Computed values

[DFT (LDA)] Cd₂InSn in #11: density of states within about 0.4 eV of the Fermi level = 0.410 states/eV per atom
[DFT (LDA)] Mo2NbVSe8 in Pmm2 (remark: doubtful: it includes the strain energy of another functional's geometry): formation energy = -0.7 eV per atom
[DFT-HSE06] BiAlCl₆ in #148: computed band gap = 4.2 eV
[DFT-PBEsol] Na₄NpO₅ in #87: magnetic moment = 0.1 μB per atom
[v2-sregTM] PtNi4 in I4/m, +1.6% biaxial strain in the (001) plane: magnetic moment = 0.6 μB per atom
[HISS] GdAu₂Si₂ in #129: magnetic moment = 1.4 μB per atom
[MACE-MPA-0 (machine-learned potential)] Mg₆NAsBi₂ in #225: volume = 21 Å³ per atom
[DFT-r2SCAN] MoRu₆Co₃ in #156, +3% biaxial strain in the (10-10) plane (remark: doubtful: the cells may differ in a second way, such as a distortion that only some of them made, so their differences needn't come from the stated change): magnetic moment = 0.6 μB per atom
[DFT-HSE06] MgCdPd₄Ga₂ in #123: computed band gap = 0.0 eV
[EAM (force field)] TiCo3CuAl in Amm2 (remark: without LO-TO splitting): highest zone-center phonon = 324 cm⁻¹
[DFT-HSE06] KHgCl3 in Pm-3m (remark: without LO-TO splitting): highest zone-center phonon = 221 cm⁻¹
[SOGGA11] CsAu2P in I41/amd (remark: doubtful: it includes the strain energy of another functional's geometry): formation energy = -0.3 eV per atom
[PET-OMat-S (machine-learned potential)] V₂Pd₃Zn in #123: shear modulus (Hill average) = 76.71 GPa, Young's modulus (Hill average) = 200.3 GPa, elastic constant C11 = 311.7 GPa, elastic constant C12 = 74.19 GPa, elastic constant C13 = 129.6 GPa, elastic constant C33 = 254.4 GPa
[SevenNet-0 (machine-learned potential)] BaSrFeSbO₆ in #216 (remark: without LO-TO splitting): highest zone-center phonon = 720 cm⁻¹
[DFT-r2SCAN] KCd2Mg2As3 in R-3m: density = 4.323 g/cm³, mean distance to the nearest neighbour = 2.747 Å, lattice constant a = 4.450 Å, lattice constant c = 36.10 Å, mean distance from the Mg site to its 3 nearest neighbours = 2.641 Å
[PET-MAD-S 1.6+D3(BJ) (machine-learned potential)] GeSn₂S₄Se₂ in #12: volume = 23 Å³ per atom
[DFT-PBEsol] GdY₂Ag₃In₃ in #38, +0.5% biaxial strain in the (001) plane: magnetic moment = 0.8 μB per atom
[DFT (LDA)] CO2 in Pa-3: volume = 12 Å³ per atom; vs expt.: volume = 14.82 Å³/atom (150 K, diffraction)
[DFT-HSE06] SnWS₂Se₂ in #12: computed band gap = 0.0 eV
[DFT-r2SCAN] La2AlGaO6 in R-3: formation energy = -3.3 eV per atom
[PET-MAD-S 1.6 (machine-learned potential)] β-FeSi₂: volume = 12 Å³ per atom; vs expt.: volume = 12.54 Å³/atom (diffraction)
[DFT (LDA)] FePdB2 in Imma: density of states within about 0.2 eV of the Fermi level = 0.559 states/eV per atom, spin polarisation near the Fermi level = -47.35 %, largest spin moment on one atom = 0.752 μB
[DFT-HSE06] Co2NiCu2Al5 in Cm, on the lattice of Ru2NiCu2Al5: density of states within about 0.2 eV of the Fermi level = 0.319 states/eV per atom
[r2SCAN+rVV10] WSnSeS₃, nanosheet, on the lattice of WReSeS3: density of states within about 0.2 eV of the Fermi level = 0.438 states/eV per atom